Calculated properties

According to DFT (r2SCAN), CdHgSTe in R3m (-3.6% biaxial strain in the (10-10) plane, other dimensions held) has a mean nearest-neighbour (NN) spacing of 2.590 Å, a d_min(Hg–first shell) of 2.568 Å and a distance from Hg to its farthest first-shell neighbor of 2.787 Å.
According to r2SCAN+D3(BJ)-ATM, BiZn2ScO6 in R3 has a lowest zone-centre optic mode frequency (negative when imaginary) of 104.4 cm⁻¹, a direction-averaged optical dielectric constant of 5.021 and a zero-frequency electronic refractive index (directional average) of 2.241.
According to HISS, BiAg3S4 in I-42m (remark: doubtful) has a calculated smallest direct gap of 0.810 eV.
At the AM05 level, Pt2GeSi in Pmn21 (on the lattice of Ni2GeSi) shows a density of electronic states g(E) within roughly 0.4 eV on either side of the Fermi level of 0.203 states/eV per atom.
At the hybrid DFT (HSE06) level, Ga6NP4As in R3 shows an E_f of -0.4 eV per atom.
According to SevenNet-l3i5 (machine-learned potential), NbWMo4 in Cmmm has a lowest zone-centre optic mode frequency (negative when imaginary) of 121.9 cm⁻¹.
According to DFT (PBEsol), TiNb2SiC4 in P3m1 (+0.8% uniaxial strain along [11-20]) (remark: without LO-TO splitting) has a highest optical phonon frequency at Γ of 701 cm⁻¹.
According to PET-OMat-S (machine-learned potential), RhCsTe2 in R-3m has an E_f of -0.6 eV per atom.
According to hybrid DFT (HSE06), WTiC2 in P-6 has a calculated band-gap energy of 0.0 eV.
At the DFT (PBEsol) level, AlCoPtTa in P4mm shows a C13 of 172.4 GPa, a C33 of 344.8 GPa, a C44 of 140.2 GPa, a directionally averaged bare plasma frequency of 4.499 eV, a bare in-plane plasma frequency ω_p,ab of 4.707 eV and a Drude plasma energy ħω_p along the c axis of 4.050 eV.
According to hybrid DFT (HSE06), chalcopyrite CuBS2 (-0.5% uniaxial strain along [110]) has a calculated band-gap energy of 2.8 eV. Experiment gives CuBS2 (I-42d) an optical gap of 3.61 eV (at an unstated temperature, by diffuse reflectance, on a powder).
According to r2SCANh, PbZr3Sr4O12 in Im-3m (on the lattice of Ba4Zr3PbO12) has a calculated band-gap energy of 3.7 eV.
At the SCAN level, tantalum nitride in Pm-3m (on the lattice of WN) shows a density of electronic states g(E) within roughly 0.2 eV on either side of the Fermi level of 0.641 states/eV per atom.
At the PET-OMat-S (machine-learned potential) level, cubic perovskite HgCsF3 in Pm-3m (-3.6% biaxial strain in the (111) plane, other dimensions held) shows an energy difference ΔE with respect to the unstrained lattice of 19.19 meV atom⁻¹ and a mean in-plane stress σ_∥ (positive = tensile) of -4.576 GPa.
At the hybrid DFT (HSE06) level, IrV in Pmma (on the lattice of CrIr) shows a calculated band-gap energy of 0.0 eV.
According to hybrid DFT (HSE06), cubic calcium fluoride (-0.75% uniaxial strain along [110]) has a calculated band-gap energy of 9.5 eV. In the lab, unstrained CaF2 (Fm-3m) shows a band gap of 12.0 eV (298 K).